First-principles data

According to DFT (LDA), rhombohedral InBBi$_{2}$ (R3m) has a computed band gap of 0.0 eV.

At the DFT-PBEsol level, In2CTe (R3m) (-1% biaxial strain in the (0001) plane) shows a computed band gap of 0.0 eV.

At the HSE06@PBE level, monoclinic AgH$_{4}$GaO$_{4}$ (P2/m) (at 2 GPa) shows a computed band gap of 2.7 eV.

At the PBE+D3(BJ) level, rhombohedral In$_{4}$PAsSb$_{2}$ (R3m) (-1.5% biaxial strain in the (0001) plane, other dimensions held) shows a computed band gap of 0.0 eV.

According to DFT (LDA), Pb2ZrTiO6 (P4mm) has a computed band gap of 1.5 eV.

At the PBE+D3 level, rhombohedral Al$_{2}$PAs (R3m) (-1% biaxial strain in the (0001) plane) shows a computed band gap of 1.3 eV.

At the HSE06@PBE level, orthorhombic ZrSi$_{3}$O$_{8}$ (Fmm2) (+3% biaxial strain in the (100) plane) shows a computed band gap of 6.2 eV.

According to DFT (LDA), monoclinic Al$_{5}$In$_{2}$ (C2/m) (+1% biaxial strain in the (100) plane, other dimensions held) has a computed band gap of 0.0 eV.

At the HSE03 level, rock-salt HfN (Fm-3m) shows a computed band gap of 0.0 eV. Experiment gives it a band gap of 0 eV (a metal, no gap).

According to DFT-HSE06, a two-dimensional (2D) nanosheet of LiSbBr$_{4}$ has a computed band gap of 2.8 eV.

At the GFN1-xTB (tight binding) level, a two-dimensional (2D) nanosheet of PtZrS$_{2}$Se$_{2}$ (+0.8% biaxial strain in its plane) shows a computed band gap of 0.6 eV.

According to HSEsol, rhombohedral ZnCd$_{4}$Se$_{4}$Te (R3m) has a computed band gap of 0.6 eV.

According to DFT-r2SCAN, rhombohedral ScCl (R$\bar{3}$m) has a computed band gap of 0.0 eV.

According to DFT-PBE, rhombohedral Nb$_{2}$CB (R$\bar{3}$m) has a computed band gap of 0.0 eV.

According to DFT-PBEsol, rock-salt InN (remark: doubtful: the gap is so narrow that the bands may be crossed or inverted) has a computed band gap of 0.0 eV. Measurements on InN (phase not stated) find a band gap of 0.7 eV (approximate, revised value).

At the HSEsol level, orthorhombic NbFePb$_{2}$O$_{6}$ (Pmm2) (spins ferromagnetic) shows a computed band gap of 1.2 eV. As measured, PbFe0.5Nb0.5O3 (perovskite, Cm) has a band gap of 2.67 eV (ceramic).

According to DFT (LDA), rhombohedral ZrHfC$_{2}$ (R$\bar{3}$m) (+1% biaxial strain in the (0001) plane) has a computed band gap of 0.0 eV.

At the DFT-r2SCAN level, rhombohedral CaCN$_{2}$ (R$\bar{3}$m) (+1% biaxial strain in the (0001) plane) shows a computed band gap of 3.9 eV.

At the DFT-HSE06 level, Zn2Al2O5 (P63/mmc) shows a computed band gap of 3.9 eV.

According to PBEsol+D3, orthorhombic ZnMgCa$_{2}$N$_{2}$I$_{2}$ (Cmm2) (on the lattice of Ca2MgCdN2I2) has a computed band gap of 0.4 eV.

According to DFT-PBE, LuScSi2O7 (C2) has a computed band gap of 4.7 eV.

At the HSE06@PBE level, Hf3Zr3N4O6 (Cm) shows a computed band gap of 4.3 eV.

At the vdW-DF-cx level, orthorhombic ZrPb$_{2}$GeO$_{6}$ (Pmm2) shows a computed band gap of 2.1 eV.

According to HSEsol, orthorhombic TiGeO$_{4}$ (Cmmm) (on the lattice of SiGeO4) has a computed band gap of 3.2 eV.

At the revTPSS level, monoclinic TiWTa$_{2}$O$_{8}$ (Pm) shows a computed band gap of 0.0 eV.

According to PBE0@PBE, monoclinic SnGe$_{7}$Te$_{8}$ (Cm) has a computed band gap of 1.4 eV.

According to HSE03, vacancy-ordered double perovskite HfCs$_{2}$Cl$_{6}$ has a computed band gap of 5.3 eV. When it is measured, the optical gap is 5.6 eV (powder, photoluminescence excitation maximum of the intrinsic 375 nm emission).

According to DFT-HSE06, monoclinic In$_{6}$PNAs$_{2}$Sb$_{2}$ (Cm) has a computed band gap of 0.0 eV.

According to HSE06@PBE, AlBP2 (P3m1) has a computed band gap of 1.1 eV.

At the HSE06@PBE level, monoclinic SnSiO$_{4}$ (P2) shows a computed band gap of 4.3 eV.

At the r²SCAN0 level, monoclinic ZrCe$_{3}$O$_{8}$ (C2/c) (+3.6% biaxial strain in the (010) plane, other dimensions held) shows a computed band gap of 4.3 eV.

At the GW (G0W0@PBE) level, rhombohedral PbCaC$_{2}$O$_{6}$ (R$\bar{3}$) shows a computed band gap of 6.1 eV.